Calculated properties

Formula & Symmetry & experiment & Theory & Result \\
\hline
CsYZnS3 & Cmcm, orthorhombic & - & DFT (PBEsol) & mass density 4.04 g/cm³ \\
Y3BiAl2O9 & P2_1/c, monoclinic & - & r2SCAN meta-GGA & mass density 5.34 g/cm³; E_coh 6.40 eV/atom \\
K4MgP14 & P2/c, monoclinic & - & LAK & mass density 1.89 g/cm³; ΔE vs. competing phases 17 meV atom⁻¹ \\
Sc2O3 & Pna2_1, orthorhombic & Sc2O3 (Ia-3): cohesive energy 7.03 eV per atom (with the zero-point motion left in, extrapolated to 0 K, from enthalpies of formation and atomisation); Sc2O3 (cubic, Ia-3): density 3.85 g/cm³ & r2SCAN meta-GGA & mass density 3.72 g/cm³; ΔE vs. competing phases 95 meV atom⁻¹; E_coh 7.07 eV/atom \\